Computed values

The (10-11) surface plane of TiIr<sub>3</sub> intermetallic (P6<sub>3</sub>/mmc, hexagonal) (9.6 Å film) was studied in r2SCAN+SOC, where its γ<sub>surf</sub> equals 3.0 J/m^2.
Within PBEsol, a neutral vacant oxygen site (next to 1 Ir) in lithium iridium bismuth oxide (LiIrBi<sub>2</sub>O<sub>6</sub>) (R3, rhombohedral) (30-atom cell, from the pure elements) is found to have a formation energy of 3.1 eV.
Within vdW-DF-cx, SrPdIn (Pnma) is found to have an electronic DOS in a window of about ±0.4 eV centered on the Fermi energy of 0.515 states/eV per atom.
Within HSE06, the (110) surface plane of Co<sub>4</sub>PtAl<sub>5</sub> intermetallic (P4/mmm, tetragonal) (4.0 Å film) (remark: doubtful: it includes the strain energy of another functional's geometry) is found to have a γ<sub>surf</sub> of 1.5 J/m^2.
Within r2SCAN+D3(BJ), InSbSSe<sub>2</sub> (P3m1, trigonal) is found to have a cell volume per atom of 25 Å^3/atom.
Within OFR2, a cerium atom occupying a strontium lattice site in strontium copper oxide (SrCu<sub>2</sub>O<sub>3</sub>) (Cmmm, orthorhombic) (1 in 6) is found to have an electronic DOS in a window of about ±0.4 eV centered on the Fermi energy of 0.396 states/eV per atom.
A bromine atom occupying a sulfur lattice site (site 7 of 8) in ordered Mg<sub>0.25</sub>Zn<sub>0.75</sub>S (P3m1, trigonal) (1 in 24) was studied in HSE06, where its computed widest gap in the density of states around E<sub>F</sub> equals 2.989 eV and its computed HOMO-LUMO energy gap ΔE<sub>HL</sub> equals 0.000 eV. In the lab, Mg0.25Zn0.75S (alloy, P63mc) shows a band gap of 3.95 eV (film, 300 K, optical transmission).
Within HSE12+SOC, the (11-20) surface plane of LaAg<sub>2</sub>Zn intermetallic (R-3m, rhombohedral) (4.6 Å film) is found to have an electronic DOS in a window of about ±0.2 eV centered on the Fermi energy of 0.685 states/eV per atom.